DFT results

Experiment gives O2Si (C2/c) a volume of 12.67 Å³/atom (298 K, diffraction). When moganite (O2Si) is calculated with GGA-PBEsol, the volume is 13.0 Å³/atom. In the lab, BaS (Fm-3m) shows a volume of 32.58 Å³/atom (diffraction). We ran PW91 on rocksalt BaS (Fm-3m) and found that its volume is 33.5 Å³/atom. When trigonal Ru-Rh compound Ru7Rh3 (P3m1) (biaxially strained by +2% in the (10-10) plane) is calculated with PET-MAD-S 1.6 (machine-learned potential), the volume is 13.9 Å³/atom. As measured, Fe (Im-3m) has a volume of 11.73 Å³/atom (diffraction). We ran GGA-PBE on cubic Fe (Fm-3m) (remark: doubtful) and found that its volume is 10.3 Å³/atom. We ran PET-OMat-S (machine-learned potential) on orthorhombic titanium niobium oxide TiNbO4 (Cmmm) (uniaxial [001] strain of +1%) and found that its volume is 11.5 Å³/atom. When orthorhombic tungsten molybdenum oxide WMoO6 (Pmma) (biaxially strained by +2% in the (100) plane) is calculated with PET-OMat-S (machine-learned potential), the volume is 14.8 Å³/atom. When trigonal S3Se5W4 (P3m1) is calculated with PBE+D3(BJ), the volume is 18.8 Å³/atom. We ran SevenNet-l3i5 (machine-learned potential) on LaYSc2O6 (P4/mmm) and found that its volume is 13.3 Å³/atom. When tetragonal CNNbTa (P4/mmm) (biaxially strained by -1.2% in the (100) plane) is calculated with BLYP, the volume is 11.4 Å³/atom. We ran Stillinger-Weber (force field) on monoclinic Hg2Se3TeZn2 (Pm) (uniaxial [100] strain of +2.4%) and found that its volume is 26.8 Å³/atom. When BaNb2O6 (P21/c) is measured, the volume is 13.86 Å³/atom (diffraction). We ran GGA-PBEsol on tetragonal barium niobium oxide BaNb2O6 (P4/mmm) and found that its volume is 14.0 Å³/atom. When rhombohedral CdCs2O6S2 (R-3m) is calculated with BLYP, the volume is 18.8 Å³/atom.